Computed values

[LDA] 2H-molybdenum ditelluride, ε_biax = +4.5% in the (0001) plane, all other strains zero: lowest zone-centre optic mode frequency (negative when imaginary) = 20.37 cm⁻¹
[HSE06] AsGa₂AlP₄ (space group P-4m2, No. 115): computed bandgap energy = 0.00 eV
[CHGNet 0.3.0 (machine-learned potential)] CrCoP (space group Pnma): cell volume per atom = 11.2 A^3/atom
[PBE+D3(BJ)] WSeTe (space group Pm, No. 6): density ρ = 9.662 g/cm3, average nearest-neighbour interatomic distance = 2.633 Å, lattice parameter a = 6.035 Å, unit cell dimension b = 3.380 Å, c lattice constant = 13.17 Å, interaxial angle β in the conventional cell = 92.31 °
[PBEsol] Sn₂Sb₂Te₅ (space group P-1, No. 2): density ρ = 6.404 g/cm3, average nearest-neighbour interatomic distance = 2.999 Å
[r2SCAN] Hf3SnO8 (space group Cmmm): cell volume per atom = 10.7 A^3/atom
[r2SCAN] Hf₃SiO₈ (space group Immm, No. 71), ε_biax = -2.25% in the (100) plane, all other strains zero: computed minimum direct band gap = 3.439 eV
[LDA] VTiCN (space group P4/mmm), -2% uniaxial strain along [001]: cell volume per atom = 8.8 A^3/atom
[PET-OMAD-S (machine-learned potential)] Cd2TiSnO6 (space group R3), +1% biaxial strain in the (0001) plane: cell volume per atom = 12.5 A^3/atom
[PET-OMat-S (machine-learned potential)] AlGaMn₆ (space group Cmmm, No. 65), (001)-plane biaxial strain: +0.8%: energy relative to the unstrained structure = 1.006 meV atom⁻¹, average in-plane stress (tensile positive) = 1.604 GPa
[PBE] PdMg (space group R-3m): computed bandgap energy = 0.00 eV
[LAK] ZnSnO2 (space group I4mm) (remark: doubtful: it includes the strain energy of another functional's geometry): formation energy from the elements = -1.57 eV per atom
[WC] Nb₂Sc₂CN₃ (space group R-3m, No. 166), (0001)-plane biaxial strain: -3%: average DOS within approximately ±0.2 eV of the Fermi level = 0.382 states/eV per atom
[LDA (VWN)] GaInSb₂ (space group P3m1, No. 156): computed bandgap energy = 0.00 eV [experiment: Ga0.5In0.5Sb (alloy, F-43m): band gap 0.34 eV]
[SevenNet-l3i5 (machine-learned potential)] RuTiBa₂O₆ (space group Fm-3m, No. 225) (remark: without LO-TO splitting): highest Γ-point phonon frequency = 672 cm⁻¹
[PBE+D3(BJ)] TiMo2VTe8 (space group Pm), -3.6% biaxial strain in the (001) plane, other dimensions held (remark: doubtful): energy relative to the unstrained structure = 34.62 meV atom⁻¹
[r2SCAN] rutile germania (space group P4₂/mnm, No. 136): bulk modulus = 255 GPa [experiment: bulk modulus 257.6 GPa (rutile, ultrasonics)]
[MACE-MPA-0 (machine-learned potential)] cubic BaZrO3 (space group Pm-3m), +1.5% biaxial strain in the (001) plane: lowest zone-centre optic mode frequency (negative when imaginary) = 67.98 cm⁻¹
[r2SCAN] Cs2AgYBr6 (space group P4/mmm), P4/mmm order with 33% unlike pairs: cell volume per atom = 37.0 A^3/atom
[PBEsol] galena (lead(II) sulfide) (space group Fm-3m, No. 225), R3m symmetry prior to optimization: cell volume per atom = 25.7 A^3/atom [experiment: volume 26.06 Å³/atom (250 K, diffraction)]
[rev-vdW-DF2] VZr2Se6 (space group P-3m1): computed bandgap energy = 0.00 eV
[r2SCAN+SOC] GeSi11 (space group P3m1): cell volume per atom = 20.4 A^3/atom
[MACE-MPA-0+D3(BJ) (machine-learned potential)] TiHfSr₂O₆ (space group P4/mmm, No. 123), +2.4% axial strain in the [001] direction: cell volume per atom = 13.2 A^3/atom
[PET-OMAD-S (machine-learned potential)] Sc2PbSe4 (space group Pnma): formation energy from the elements = -1.37 eV per atom
[PBEsol] PbSnCdS3 (space group I4mm): density ρ = 6.328 g/cm3, average nearest-neighbour interatomic distance = 2.649 Å, lattice parameter a = 4.068 Å, c lattice constant = 16.95 Å, ⟨d⟩ from the Cd site to its 6 NNs = 2.786 Å
[MACE-MPA-0+D3(BJ) (machine-learned potential)] AlInO₃ (space group Cm, No. 8): formation energy from the elements = -2.36 eV per atom
[r2SCAN] GeSi₄C₄Sn (space group P3m1, No. 156), ε_biax = +2% in the (10-10) plane, all other strains zero: average DOS within approximately ±0.2 eV of the Fermi level = 0.101 states/eV per atom, average in-plane stress (tensile positive) = 7.458 GPa
[HSE06@PBE] potassium iodide (space group Cmcm, No. 63): computed bandgap energy = 4.48 eV [experiment: KI (phase not stated): band gap 6.5 eV (77 K)]
[PBEsol] Li₄GeCO₆ (space group C2, No. 5), under 12 GPa: mh* (harmonic average over directions) = 1.612 m₀
[GFN1-xTB (tight binding)] titanium dioxide (space group P3₂21, No. 154), (11-20)-plane biaxial strain: -2.4%: energy relative to the unstrained structure = 2.694 meV atom⁻¹, average in-plane stress (tensile positive) = -0.394 GPa
[MACE-MPA-0 (machine-learned potential)] Ge₂SSe (space group Pmmn, No. 59): lowest zone-centre optic mode frequency (negative when imaginary) = -101.6 cm⁻¹
[PBEsol] GaAl2N3 (space group P3m1), +1% uniaxial strain along [0001]: average transverse strain = -0.160 %